Calculated properties

## intermetallic NbPd3Zn2 (P4/mmm)
r²SCAN results
a-axis lattice constant: 2.861 angstrom
lattice parameter c: 10.76 angstrom
density ρ: 10.23 g/cm^3
mean nearest-neighbour distance: 2.672 angstrom

## Sn2OF2 (P4_2/nmc)
LDA results
remark: doubtful: it includes the strain energy of another functional's geometry
formation enthalpy: -1.93 eV per atom

## ordered Ti2Al0.5Ga0.5 (Cmmm)
PET-OMat-S (machine-learned potential) results
remark: without LO-TO splitting
top zone-centre optical mode: 332 cm-1

## Ti3Pt2NiSi3 (P3m1)
TASK results
hole effective mass (harmonic mean over directions): 1.095 m0

## TaMn4Mo5 (P4/mmm)
PET-OMat-S (machine-learned potential) results
elastic stiffness constant C44: 63.11 GPa
Poisson's ratio from the Hill-averaged bulk and shear moduli: 0.345
vL (polycrystal): 4.963 km s⁻¹
vt (polycrystal): 2.413 km s⁻¹
elastic Debye temperature θD: 333.5 K

## ordered K1.5Na0.5AuAs (Pm)
PET-OMAD-S (machine-learned potential) results
cell volume per atom: 27.2 Å³/atom

## Al3BAs4 (Cm), at the lattice parameters of Ga3BAs4
SCAN results
calculated band gap: 1.08 eV

## intermetallic BaCu (Pnma)
WC results
electronic DOS in a window of about ±0.2 eV centered on the Fermi energy: 0.642 states/eV per atom

## Mg2Hg3Zn2Te7 (magnesium mercury zinc telluride) (R3m), -2.25% biaxial strain parallel to (10-10)
revPBE0 results
calculated band gap: 1.65 eV

## CuAu-ordered CuInS2 (P-4m2)
HSE results
formation enthalpy: -0.62 eV per atom
lab value: CuInS2 (I-42d): formation enthalpy -222 kJ/mol (give or take 0.034, from 902 to 1,110 K, by Knudsen-cell mass spectrometry)

## intermetallic Co2Pt2NiAl5 (Amm2), +1.2% [010] uniaxial strain
MACE-MPA-0 (machine-learned potential) results
cell volume per atom: 13.0 Å³/atom

## O3-NaCoO2 (R-3m), +0.5% uniaxial strain along [1-100]
GGA-PBEsol results
remark: doubtful
hole effective mass (harmonic mean over directions): 4.330 m0

## ScZn4As2 (scandium zinc arsenide) (P4_2/mnm)
HSE results
calculated band gap: 0.00 eV

## CuS2C2O6F6 (P-1), -0.5% [010] uniaxial strain
HLE16 results
magnetic moment per atom: 0.06 μ_B/atom

## C10H7N3 (P-1)
HSE06+D3(BJ) results
calculated band gap: 3.11 eV

## C13H17Cl2N5O2Pt (P-1)
HSE06+D3(BJ) results
calculated band gap: 2.59 eV

## C5H5Br2N (Pca2_1), at 3 GPa
r²SCAN+rVV10 results
calculated band gap: 2.49 eV

## SrAg6Si2 (P4/mmm)
LDA results
formation enthalpy: -0.19 eV per atom

## La2Pd4GeSb3 (P-4m2)
GGA-PBEsol results
remark: without LO-TO splitting
top zone-centre optical mode: 218 cm-1

## intermetallic Hf2Sn (I4/mmm), +3% (001) biaxial strain, out-of-plane dimension fixed
WC results
remark: doubtful: the average over energy may be far from the value at the Fermi level itself, and can even change the other way
electronic DOS in a window of about ±0.2 eV centered on the Fermi energy: 0.536 states/eV per atom

## intermetallic RhAl3 (P6_3/mmc)
OFR2 results
electronic DOS in a window of about ±0.2 eV centered on the Fermi energy: 0.193 states/eV per atom

## SnH3BrClF (Pnma)
rVV10 results
cell volume per atom: 20.2 Å³/atom

## YLuAl2O6 (yttrium lutetium aluminum oxide) (P-3m1), under uniaxial strain of +2% in the [1-100] direction, other dimensions fixed
revTPSS results
electron effective mass m*: 0.36 m0

## Sr2LiAgIn4Pb2 (Amm2)
HSE results
formation enthalpy: -0.37 eV per atom